Computed values

When silver (Ag) is calculated with SCAN, the bulk modulus is 110 GPa. Measurements on it find a bulk modulus of 103.8 GPa (300 K, adiabatic).
We ran PBEsol on HfTiAg in I4mm and found that its density of states within about 0.2 eV of the Fermi level is 0.504 states/eV per atom and its mean Fermi velocity is 4.028 10⁵ m/s.
We ran r2SCAN on InN6Sc2Y3 in P3m1, No. 156 and found that its lattice constant a is 3.355 Å, its lattice constant c is 16.26 Å, its density is 5.821 g/cm³ and its mean distance to the nearest neighbour is 2.343 Å.
We ran r2SCAN on Ga2Al2NSb3 in Pm and found that its computed band gap is 0.00 eV.
When Co5PtTi4 in P4/mmm, No. 123 is calculated with SevenNet-l3i5 (machine-learned potential), the shear modulus (Hill average) is 37.42 GPa, the Young's modulus (Hill average) is 104.6 GPa, the elastic constant C11 is 181.4 GPa, the elastic constant C12 is 155.4 GPa, the elastic constant C13 is 154.7 GPa and the elastic constant C33 is 269.5 GPa.
When Heusler Co2MnSb in Fm-3m, No. 225 is calculated with LDA, the volume is 12.5 Å³ per atom.
When Co2LiO4 in Imma, No. 74 is calculated with PBE, the net magnetic moment is 0.00 μB per atom.
When niobium monosulfide (NbS) in P-6m2, No. 187 is calculated with PBEsol, the formation energy is -1.12 eV per atom.
We ran PET-OMAD-S (machine-learned potential) on zinc-blende aluminum nitride ((111) in-plane biaxial strain of +1%) and found that its volume is 10.7 Å³ per atom. Experiment gives unstrained AlN (P63mc) a volume of 10.43 Å³/atom (diffraction).
We ran rVV10 on altaite (lead telluride) and found that its shear modulus (Hill average) is 24.10 GPa, its Young's modulus (Hill average) is 60.32 GPa and its Poisson's ratio (Hill average) is 0.251. Measurements on it find a shear modulus of 22 GPa (cubic, polycrystal, 293 K), a Young's modulus of 54.1 GPa (300 K, from measured sound speeds, ultrasonic pulse-echo) and a Poisson's ratio of 0.28 (300 K, from measured sound speeds, ultrasonic pulse-echo).
We ran PET-MAD-S 1.6 (machine-learned potential) on C3Ge2Si4Sn in P3m1, No. 156 and found that its shear modulus (Hill average) is 63.20 GPa, its Young's modulus (Hill average) is 161.0 GPa, its elastic constant C11 is 196.2 GPa, its elastic constant C12 is 61.57 GPa, its elastic constant C13 is 71.73 GPa and its elastic constant C33 is 283.9 GPa.
When rock-salt magnesium selenide ((111) in-plane biaxial strain of -1.2%) is calculated with PBE+D4, the energy relative to the unstrained cell is 2.734 meV/atom and the mean in-plane stress, positive in tension is -1.806 GPa.
We ran PBEsol on rock-salt SnTe in Fm-3m and found that its density is 6.575 g/cm³, its mean distance to the nearest neighbour is 3.145 Å, its lattice constant a is 6.290 Å and its mean distance from the Sn site to its 6 nearest neighbours is 3.145 Å. When SnTe (Fm-3m) is measured, the density is 6.5 g/cm³ and a = 6.3 Å (rock salt).
We ran rev-vdW-DF2 on tin(IV) fluoride (SnF4) in I4/mmm, No. 139 and found that its volume is 13.4 Å³ per atom. In experiments on SnF4 (I4/mmm), the volume is 13.01 Å³/atom (diffraction).
We ran PBE on a sheet of HfTiS2Se2 (+1.6% uniaxial strain along a shortest lattice vector) and found that its ionization potential is 5.52 eV.
When YBi2 in Cmcm is calculated with BLYP, the volume is 32.6 Å³ per atom.
When rutile-type silica (under uniaxial strain of -2.4% in the [110] direction) is calculated with LDA, the energy relative to the unstrained cell is 9.091 meV/atom and the uniaxial stress, positive in tension is -16.36 GPa.
When CoF7LuNa2 in Imma, No. 74 is calculated with PBE+U, the volume is 14.5 Å³ per atom.
We ran PBE on 2H-gallium phosphide (+1.6% biaxial strain in (10-10), no Poisson relaxation) and found that its mean electron effective mass is 0.18 electron masses. Measurements on unstrained GaP (F-43m) find an electron mass of 0.34 m_e (minimum on [100] axis, liquid-helium temperature).
When ordered Cu3Ta0.5Nb0.5Te4 in P-42m, No. 111 is calculated with PBEsol, the lattice constant a is 5.859 Å, the lattice constant c is 11.72 Å, the density is 6.920 g/cm³ and the mean distance to the nearest neighbour is 2.584 Å.
We ran PBEsol on PtNiTe2 in P-3m1 (+1.5% uniaxial strain along [1-100], other dimensions held) and found that its density of states within about 0.2 eV of the Fermi level is 0.661 states/eV per atom.
When a 2D sheet of HfSe4Sn is calculated with PET-MAD-S 1.6 (machine-learned potential) (remark: without LO-TO splitting), the highest zone-center phonon frequency is 243 cm⁻¹.
When GeO8Zr3 in P2/m, No. 10 (in the Sn3GeO8 lattice) is calculated with HSE06, the computed band gap is 4.04 eV.
When Cu3Pt in P-6m2, No. 187 is calculated with PBEsol, the formation energy is -0.04 eV per atom. Experiment gives Cu3Pt (Pm-3m) a formation enthalpy of -43.2 kJ/mol.
We ran r2SCAN on NbCrAlC in P-6m2 (+1.6% biaxial strain in the (11-20) plane) and found that its density of states within about 0.2 eV of the Fermi level is 0.639 states/eV per atom, its energy relative to the unstrained cell is 7.631 meV/atom and its mean in-plane stress, positive in tension is 5.944 GPa.
We ran PBEsol on ordered Mg0.5Zn0.5In2O4 in F-43m, No. 216 and found that its formation energy is -1.78 eV per atom.
When C4Si3Ti in P3m1, No. 156 is calculated with PBEsol, the mean electron effective mass is 0.44 electron masses.
When Cl6ScV in P-31m, No. 162 is calculated with MACE-MPA-0 (machine-learned potential) (remark: doubtful: it includes the strain energy of another functional's geometry), the formation energy is -1.77 eV per atom.
We ran r2SCAN on As2CoNiSi2 in R3m, No. 160 (remark: doubtful: it includes the strain energy of another functional's geometry) and found that its formation energy is -0.09 eV per atom.
When rock-salt YAs in Fm-3m is calculated with PBEsol, the volume is 23.8 Å³ per atom. As measured, it has a volume of 24.21 Å³/atom (diffraction).
When C3Hf2NZr2 in R3m, No. 160 is calculated with MACE-MPA-0 (machine-learned potential), the elastic constant C44 is 190.9 GPa, the Poisson's ratio (Hill average) is 0.217, the longitudinal speed of sound in a polycrystal is 7.318 km/s, the transverse speed of sound in a polycrystal is 4.399 km/s and the elastic Debye temperature is 622.1 K.
When potassium tetrafluoroscandate (KScF4) in I-4m2, No. 119 (in the KGaF4 lattice) is calculated with revTPSS, the computed smallest direct gap is 6.654 eV.